At the PBEsol+D3 level, RbSn2Sb3O12 (R-3) shows a hole conductivity effective mass (directional harmonic mean) of 5.284 m_0.
According to GGA-PBEsol, ordered Mg$_{0.5}$Zn$_{0.5}$O (P3m1, #156) (+3% (0001) biaxial strain) has a perpendicular strain ε$_{⊥}$ along the (0001) normal of -4.415 %.
At the PBE0 level, TiSi$_{2}$GeO$_{8}$ (P-1, #2) (P = 16 GPa) shows a computed minimum direct band gap of 4.354 eV.
At the GGA-PBE level, ordered In$_{1.5}$Ga$_{1.5}$N$_{2}$As (P3m1, #156) (+1.5% [0001] uniaxial strain) shows an electronic density of states near the Fermi level (within about 0.4 eV) of 0.179 states/eV per atom.
At the DFT-LDA level, Pb$_{2}$SiSe$_{4}$ (P2$_{1}$/c, #14) (+2% [001] uniaxial strain) shows a computed minimum direct band gap of 1.628 eV.
According to PBE+D3(BJ), YLaC$_{2}$I$_{2}$ (Cm, #8) (+3.6% (001) biaxial strain) has a volume of 27.0 Å³/atom.
According to PET-OMat-S (machine-learned potential), ZnSiN2 (R3m) (remark: without LO-TO splitting) has a top zone-centre optical mode of 986 cm⁻¹.
According to GGA-PBE, MgSiO3 (R32) (+2.4% uniaxial strain along [1-100]) has an electron effective mass of 0.37 m_0.
Measurements on NiF2 (P42/mnm) find a volume of 11.12 Å³/atom (diffraction). At the PBE+U level, rutile NiF2 (P42/mnm) shows a volume of 11.8 Å³/atom.
According to r2SCAN+D3(BJ), CuBaSeF (P4/nmm, #129) has a volume of 20.1 Å³/atom.
In the lab, Cr (Im-3m) shows a volume of 11.99 Å³/atom (diffraction). At the GGA-PBEsol level, Cr (Im-3m) (remark: doubtful) shows a volume of 11.1 Å³/atom.
In the lab, BaS (Fm-3m) shows a formation enthalpy of -460 kJ/mol, or -2.384 eV/atom (298 K). According to rSCAN, rock salt barium sulfide (Fm-3m, #225) has a formation energy of -2.41 eV atom⁻¹.
According to PET-OMat-S (machine-learned potential), PtNiAl3 (P3m1) has a second-order elastic constant C$_{44}$ of 78.85 GPa, an isotropic Poisson ratio (VRH) of 0.271, a longitudinal wave velocity of the polycrystalline aggregate of 5.719 km s⁻¹, a transverse wave speed c$_{T}$ in a polycrystalline solid of 3.207 km s⁻¹ and an elastic-constant Debye temperature T$_{D}$ of 430.0 K.
According to Stillinger-Weber (force field), Cd6SSe2Te3 (Cm) has a volume of 30.2 Å³/atom.
Experimentally, AlPO4 (P3221) has a volume of 12.88 Å³/atom (298 K, diffraction). At the GGA-PBE level, cristobalite-type AlPO4 (I-4) shows a volume of 16.1 Å³/atom.
According to GGA-PBEsol, intermetallic YCoNi$_{4}$ (Cmmm, #65) has an electronic density of states near the Fermi level (within about 0.2 eV) of 1.168 states/eV per atom, a spin polarization near the Fermi level of -55.90 % and a maximum spin magnetic moment on a single atom of 1.370 μB.
At the PET-OMat-S (machine-learned potential) level, GaIn$_{2}$PSb$_{2}$ (Imm2, #44) shows a softest optical mode frequency at q = 0 (negative if unstable) of 42.40 cm⁻¹.
Experiment gives GaAs (F-43m) a band gap of 1.43 eV (sphalerite, at Γ). At the HSE level, GaAs (gallium arsenide) shows a computed band gap of 1.40 eV.
According to rSCAN, ordered MgIn$_{0.5}$Al$_{1.5}$O$_{4}$ (Cm, #8) (-2.4% (100) biaxial strain) has a computed minimum direct band gap of 4.064 eV.
At the AM05 level, intermetallic TiPd (R-3m, #166) (remark: doubtful) shows an electronic density of states near the Fermi level (within about 0.2 eV) of 1.267 states/eV per atom.
Measurements on unstrained CdTe (F-43m) find a highest zone-centre phonon of 141 cm⁻¹ (Raman scattering). According to GGA-PBE, zinc-blende CdTe (F-43m) (-3% uniaxial strain along [111]) (remark: without LO-TO splitting) has a top zone-centre optical mode of 135 cm⁻¹.
According to GGA-PBE, intermetallic TiAgAl$_{2}$ (P4/mmm, #123) (P = 6 GPa) (remark: without LO-TO splitting) has a top zone-centre optical mode of 351 cm⁻¹.
At the GGA-PBE level, Ga$_{2}$InBN$_{4}$ (P3m1, #156) shows a formation energy of -0.12 eV atom⁻¹.
At the GGA-PBE level, Pt$_{3}$PdSiGe$_{3}$ (Pm, #6) (-1.5% (001) biaxial strain) shows a computed band gap of 0.00 eV.
Experimentally, SnSSe (alloy, P-3m1) has a band gap of 1.59 eV (nanostructure, diffuse reflectance). According to HSE06@PBE, SnSSe (Cm, #8) (-0.8% (001) biaxial strain) has a computed band gap of 1.41 eV.
At the GGA-PBEsol level, the titanium molybdenum nitride Ti$_{4}$MoN$_{5}$ (R-3m, #166) shows an electronic density of states near the Fermi level (within about 0.2 eV) of 0.420 states/eV per atom.
At the HSE06@PBE level, the indium aluminum nitride InAl$_{2}$N$_{3}$ (P3m1, #156) (-1% [1-100] uniaxial strain) shows a computed band gap of 1.59 eV.
At the MACE-MPA-0 (machine-learned potential) level, FeB-type TiSi (Pnma) (+3% uniaxial strain along [010], other dimensions held) (remark: without LO-TO splitting) shows a top zone-centre optical mode of 374 cm⁻¹.
At the PET-MAD-S 1.6 (machine-learned potential) level, LaSc2S4I (P4/mmm) (on the lattice of LaSc2S4Br) shows a second-order elastic constant C$_{44}$ of 0.57 GPa and an isotropic Poisson ratio (VRH) of 0.428.
According to GGA-PBEsol, GeCSi$_{6}$ (Cm, #8) (-2.4% (100) biaxial strain) has a volume of 17.4 Å³/atom.
As measured, Pd (Fm-3m) has a density of 12 g/cm³ (cubic, 293 K) and a = 3.891 Å. According to GGA-PBE, Pd (palladium) has a density ρ of 11.54 g/cm3, a mean nearest-neighbor separation of 2.787 angstrom, a lattice parameter along the a axis of 3.942 angstrom and a mean bond length between the Pd site and its 12 nearest neighbours of 2.787 angstrom.
At the GGA-PBEsol level, a sheet of SnPbGeS$_{4}$ shows a mean nearest-neighbor separation of 2.588 angstrom, a vertical distance between the top and bottom atoms of 10.13 angstrom, a lattice parameter along the a axis of 3.778 angstrom and an average distance from the S site to its first coordination shell of 2.643 angstrom.